{"compound": "half-Heusler ZrRhSb", "method": "r2SCAN", "shear modulus [GPa]": 69, "Young's modulus [GPa]": 180}
{"compound": "AgI", "space_group": "Cmcm, #63", "method": "r2SCAN+rVV10", "density [g/cm³]": 7.10, "energy above competing phases [meV/atom]": 85, "cohesive energy [eV/atom]": 2.50, "lab value": "AgI (cubic): density = 5.67 g/cm³; AgI (phase not stated): cohesive energy = 109 kcal/mol"}
{"compound": "LiInSe2", "space_group": "R-3m, #166", "method": "HSE06", "volume [Å³/atom]": 21.5}
{"compound": "U2OSe2", "space_group": "P2_12_12_1, #19", "method": "r2SCAN+rVV10", "volume [Å³/atom]": 23.0}
{"compound": "PbCdF6", "space_group": "R-3", "method": "HSE06", "calculated least direct gap [eV]": 4.33}
{"compound": "CoTi4S8", "space_group": "C2/m, #12", "method": "r2SCAN", "formation energy [eV/atom]": -1.43}
{"compound": "Mn3InCr2O9", "space_group": "P6_3cm, #185", "method": "r2SCAN", "formation energy [eV/atom]": -2.10}
{"compound": "LaBC5", "space_group": "Amm2, #38", "method": "r2SCAN", "formation energy [eV/atom]": -0.24}
{"compound": "defect chalcopyrite CdAl2Se4", "space_group": "I-4, #82", "method": "r2SCAN", "bulk modulus [GPa]": 39, "lab value": "bulk modulus = 52.1 GPa (at room temperature, by high-pressure x-ray diffraction)"}
{"compound": "VRu2Rh", "space_group": "Cmcm, #63", "method": "r2SCAN", "shear modulus [GPa]": 134, "Young's modulus [GPa]": 347}
{"compound": "InIrS3", "space_group": "Pna2_1, #33", "method": "HSE06", "calculated least direct gap [eV]": 1.67}
{"compound": "C40 TiSi2", "method": "PBE", "net magnetic moment [μB/atom]": 0.00}
{"compound": "Ta3Ni3BP2", "space_group": "P-62m, #189", "method": "PBE", "density [g/cm³]": 11.70, "energy above competing phases [meV/atom]": 150, "cohesive energy [eV/atom]": 6.35, "states at Fermi level [per eV per atom]": 0.96}
{"compound": "α-CrO(OH)", "space_group": "R3m, #160", "method": "r2SCAN+U+rVV10", "largest atomic moment [μB]": 2.42, "magnetisation [T]": 0.00, "lead of parallel spins over the best other order [meV per magnetic atom]": -5}
{"compound": "LiRaF3", "space_group": "Pm-3m, #221", "method": "an optimally tuned hybrid with spin-orbit coupling", "calculated band gap [eV]": 11.37}
{"compound": "CuAu2TaTe4", "space_group": "P-42m, #111", "method": "r2SCAN+rVV10", "shear modulus [GPa]": 20, "Young's modulus [GPa]": 51}
{"compound": "TiCl3", "space_group": "P-1, #2", "method": "r2SCAN+rVV10", "calculated band gap [eV]": 0.14}
{"compound": "Rb3NiO2", "space_group": "P42/mnm", "method": "r2SCAN", "density [g/cm³]": 4.01, "energy above competing phases [meV/atom]": -26, "cohesive energy [eV/atom]": 3.21}
{"compound": "MnTiN2", "space_group": "P2/c, #13", "method": "r2SCAN", "formation energy [eV/atom]": -1.20}
{"compound": "Cs5NaSe3", "space_group": "Amm2, #38", "method": "derived from G0W0 with the Bethe-Salpeter equation (from r2SCAN)", "calculated mismatch between the optical gap and 3.1 eV [eV]": 0.27}
{"compound": "CoFe4AlO8", "space_group": "P-1", "method": "r2SCAN+U", "volume [Å³/atom]": 10.3}
{"compound": "CoI2", "space_group": "Pnnm, #58", "method": "r2SCAN+U+rVV10", "volume [Å³/atom]": 30.4}
{"compound": "Pb(SeO3)2", "space_group": "P2_1/c, #14", "method": "r2SCAN", "density [g/cm³]": 5.26, "energy above competing phases [meV/atom]": 94, "cohesive energy [eV/atom]": 3.61, "lab value": "Pb(SeO3)2 (monoclinic): density = 5.461 g/cm³ (X-ray diffraction)"}
{"compound": "KC8Br", "space_group": "Pmmm", "method": "r2SCAN", "formation energy [eV/atom]": -0.36}
{"compound": "Sr2Ge", "space_group": "Fm-3m, #225", "method": "HSE06", "calculated band gap [eV]": 0.74}
{"compound": "Pr2NCl3", "space_group": "Ibam, #72", "method": "PBE", "remark": "4f moments left out", "net magnetic moment [μB/atom]": 0.00}
{"compound": "Cs2TlBiCl6", "space_group": "P2_1/c, #14", "method": "r2SCAN+rVV10", "shear modulus [GPa]": 8, "Young's modulus [GPa]": 21}
{"compound": "Ti3InN", "space_group": "Pm-3m", "method": "r2SCAN", "largest atomic moment [μB]": 0.39, "magnetisation [T]": 0.00, "size of the spin polarisation at Fermi level [%]": 0.0, "lead of parallel spins over the best other order [meV per magnetic atom]": -16}
{"compound": "RbInTe2", "space_group": "I4/mcm", "method": "r2SCAN", "density [g/cm³]": 5.06, "energy above competing phases [meV/atom]": -67, "cohesive energy [eV/atom]": 2.83}
{"compound": "Pd3Cl8", "space_group": "C2/m", "method": "r2SCAN+rVV10", "volume [Å³/atom]": 24.0}
{"compound": "Li4BeZnGe2", "space_group": "R3m", "method": "r2SCAN", "net magnetic moment [μB/atom]": 0.00}
{"compound": "Lu2Ag2Al", "space_group": "P4/mbm, #127", "method": "r2SCAN", "formation energy [eV/atom]": -0.29}